Crystal; Symmetry; System; Theory; Theoretical least direct gap [eV]; experiment
Bi4Ge3O12; I-43d, No. 220; with r2SCAN cell and atomic positions; evGW0; 5.87; band gap = 4.1 eV (eulytite, 298 K, approximate)
Li2SO4·H2O; P21; on the r2SCAN structure; HSE06 with spin-orbit coupling; 7.70; -
RbSb; P212121, No. 19; lattice parameters and atomic positions from r2SCAN+rVV10; r²SCAN0; 1.90; band gap = 0.88 eV
Ag2KSbS4; I-42m, No. 121; -; HSE06; 2.37; -
Sr(OH)2; Pnma; -; r²SCANh; 5.84; -
CdSb-type ZnSb; -; with r2SCAN cell and atomic positions; TASK; 0.95; -
Tl2TeI6; P21/c, No. 14; -; r²SCANh; 2.43; optical gap = 1.47 eV (optical)
scheelite-type SrMoO4; I41/a; -; rev-vdW-DF2; 3.66; -